Computed values

Task: estimate the r2SCAN+U result for AgFeMo2O8 [P2/c].
Answer: incompressibility 115 GPa

Task: estimate the r2SCAN meta-GGA result for intermetallic La$_2$Ni$_5$Cu$_{12}$ [#166].
Answer: incompressibility 129 GPa

Q: What does r2SCAN+rVV10 give for Cs2SnTe5 [I4/mcm]?
A: The incompressibility is 19 GPa.

Experimentally, AgCrSe2 (R3m) has a bulk modulus of 57.8 GPa (roughly, at room temperature, from ultrasonic speeds of sound).
Q: What does r2SCAN meta-GGA give for silver chromium selenide (AgCrSe$_2$) [#160]?
A: The incompressibility is 71 GPa.

Task: estimate the r2SCAN meta-GGA result for ordered PdIn$_{0.5}$Ga$_{0.5}$ [#194].
Answer: incompressibility 128 GPa

Task: estimate the r2SCAN+U result for ZnVO(SeO$_3$)$_2$ [#14].
Answer: incompressibility 39 GPa

Q: What does r2SCAN meta-GGA give for palladium silicide (Pd$_2$Si) [#139]?
A: The incompressibility is 176 GPa.

Q: What does r2SCAN meta-GGA give for As$_2$S$_5$ [#43]?
A: The incompressibility is 7 GPa.

Experimentally, AlN (wurtzite, P63mc) has a bulk modulus of 210 GPa (300 K, adiabatic, derived from single-crystal stiffnesses).
Task: estimate the r2SCAN+rVV10 result for aluminum nitride (AlN) [#216].
Answer: incompressibility 212 GPa

Q: What does r2SCAN meta-GGA give for Ga8SbP7 [F-43m]?
A: The incompressibility is 81 GPa.

Task: estimate the r2SCAN meta-GGA result for Al4Ga4Mn4Y [I4/mmm, no. 139].
Answer: incompressibility 82 GPa

Q: What does r2SCAN+U give for FeV$_3$(PO$_4$)$_6$ [#146]?
A: The incompressibility is 63 GPa.

Q: What does r2SCAN meta-GGA give for Nb$_2$SiC [#194]?
A: The incompressibility is 217 GPa.

Q: What does r2SCAN meta-GGA give for hafnium cobalt copper germanide (Hf$_2$CoCuGe$_2$) [#156]?
A: The incompressibility is 155 GPa.

Task: estimate the r2SCAN+rVV10 result for CdSeO3 [Pnma].
Answer: incompressibility 90 GPa

Q: What does r2SCAN meta-GGA give for Y2MgN [Cmcm] (no spin)?
A: The incompressibility is 71 GPa.

Q: What does r2SCAN+rVV10 give for ordered Hf$_{0.2}$Ti$_{0.8}$Te$_2$ [#12]?
A: The incompressibility is 30 GPa.

Task: estimate the r2SCAN meta-GGA result for Ba$_5$GeBr$_4$ [#87].
Answer: incompressibility 26 GPa

Task: estimate the r2SCAN+U result for zinc vanadium oxide (Zn$_2$VO$_4$) [#74].
Answer: incompressibility 182 GPa

Task: estimate the r2SCAN meta-GGA result for manganese germanide (Mn$_{12}$Ge$_5$) [#155].
Answer: incompressibility 72 GPa

Task: estimate the r2SCAN meta-GGA result for scandium telluride (ScTe$_5$) [#2].
Answer: incompressibility 14 GPa

Q: What does r2SCAN meta-GGA give for intermetallic RhCu$_8$ [#139]?
A: The incompressibility is 175 GPa.

Task: estimate the r2SCAN+rVV10 result for ordered InSb$_{0.5}$P$_{0.5}$ [#122].
Answer: incompressibility 57 GPa

Q: What does r2SCAN meta-GGA give for intermetallic Y$_3$Co$_8$Sn$_4$ [#186]?
A: The incompressibility is 111 GPa.